First-principles data

ZnCN2 in R-3m | DFT-PBEsol | incompressibility: 124 GPa
tetragonal MgSc3Pd2 in P4/mmm | DFT-HSE06 | calculated band gap: 0.00 eV
Ca7MgSeSTe6 in Pm | DFT-r2SCAN | ρ: 3.355 g/cm3 | mean nearest-neighbour (NN) spacing: 2.829 angstrom | lattice constant a: 6.297 angstrom | lattice constant b: 10.29 angstrom | c lattice constant: 9.026 angstrom | cell angle beta (conventional cell): 90.06 degrees
BeZn3SSe3 in P3m1 | SCAN+rVV10 | m_e*: 0.18 m0
rhombohedral BaSb2O4 in R-3m | r²SCAN+D3(BJ) | mean atomic volume: 19.3 Å3/atom
tetragonal Ba2CoPdN in P4/mmm | DFT-PBEsol | calculated band gap: 0.00 eV
monoclinic RbKAuSb in P2_1/m | DFT-r2SCAN | mean Sb-site bond distance (CN = 2): 2.660 angstrom
Sr2NbO4 in I4/mmm, +1% uniaxial strain along [110] | DFT-HSE06 | mean atomic volume: 14.5 Å3/atom
cubic VFeSb in F-43m, -1.6% biaxial strain parallel to (001) | DFT-PBEsol | elastic strain energy: 8.929 meV atom⁻¹ | average in-plane stress (tensile positive): -5.782 GPa
hexagonal ZrWIr6 in P-6m2, constrained to the TaWIr6 lattice | r²SCAN+D3(BJ) | calculated band gap: 0.00 eV
hexagonal HfV2B6 in P6/mmm | HSE12 | wavenumber of the lowest-lying optical phonon at the Brillouin zone centre (negative if imaginary): 246.3 cm-1
rhombohedral AlLaAg2 in R-3m | DFT-PBEsol | ρ: 7.203 g/cm3 | mean nearest-neighbour (NN) spacing: 2.825 angstrom | lattice constant a: 4.621 angstrom | c lattice constant: 14.27 angstrom | mean Al-site bond distance (CN = 6): 2.751 angstrom
orthorhombic Co4Pt in Immm | DFT-r2SCAN | DOS within ~0.2 eV of E_F: 0.781 states/eV per atom | DOS spin polarization near E_F: -67.04 % | maximum local spin moment: 2.068 Bohr magnetons
Ti2WCu in Fm-3m | DFT-PBEsol (remark: without LO-TO splitting) | maximum zone-center phonon frequency (no LO-TO splitting): 270 cm-1
orthorhombic IrPt3 in Pmmm | DFT-PBEsol | electron-phonon coupling parameter: 0.534 | electronic mean free path ℓ at room temperature: 4.156 nm
monoclinic YHSeS in Pm | DFT (LDA) | formation energy: -1.38 eV/atom
orthorhombic K2AgSb in Cmcm | vdW-DF3-opt1 | mean atomic volume: 32.6 Å3/atom [measured: K2AgSb (C2221): volume = 33.97 Å³/atom (diffraction)]
cubic ZnS | DFT-r2SCAN | mean atomic volume: 19.5 Å3/atom [measured: volume = 19.78 Å³/atom (diffraction)]
cubic LiYPdSi in F-43m | PET-OMat-S (machine-learned potential) | longitudinal wave speed c_L in a polycrystal: 5.050 km/s | v_t (polycrystal): 2.544 km/s | Debye characteristic temperature from elastic data: 331.5 K
tetragonal MoGeSi in I4mm | TPSS | DOS within ~0.2 eV of E_F: 0.120 states/eV per atom
tetragonal La8AgAuAl2 in I4/mmm | revTPSS (remark: doubtful: it includes the strain energy of another functional's geometry) | formation energy: -0.24 eV/atom
orthorhombic CsAuMgTe2 in Cmme, -1.5% biaxial strain parallel to (010) | DFT-r2SCAN | mean atomic volume: 35.8 Å3/atom
cubic K2SnTaO6 in Fm-3m | DFT (LDA) | formation energy: -2.37 eV/atom
orthorhombic TiTa3Si2 in Fmm2 | DFT-HSE06 | Debye characteristic temperature from elastic data: 459.0 K
hexagonal CdZnSe2 in P6_3mc | DFT-PBEsol (remark: without LO-TO splitting) | maximum zone-center phonon frequency (no LO-TO splitting): 231 cm-1
Rb2AuAgTe2 in C2/m | DFT-PBEsol (remark: without LO-TO splitting) | maximum zone-center phonon frequency (no LO-TO splitting): 225 cm-1
orthorhombic RuW2C2N in Amm2 | vdW-DF-cx | DOS within ~0.2 eV of E_F: 0.308 states/eV per atom
trigonal KNaAsH in P3m1, constrained to the KNaPH lattice | DFT-r2SCAN (remark: without LO-TO splitting) | maximum zone-center phonon frequency (no LO-TO splitting): 1986 cm-1
Fe2SiGe in P4/mmm | TPSS | calculated band gap: 0.00 eV
tetragonal Ti2N2S in I4/mmm | WC | wavenumber of the lowest-lying optical phonon at the Brillouin zone centre (negative if imaginary): 69.22 cm-1
Ti3ZnCu2Ga6 in C2/m | DFT-PBEsol | incompressibility: 128 GPa
tetragonal ScAgSe2 in P-42_1m | TM | mean atomic volume: 21.2 Å3/atom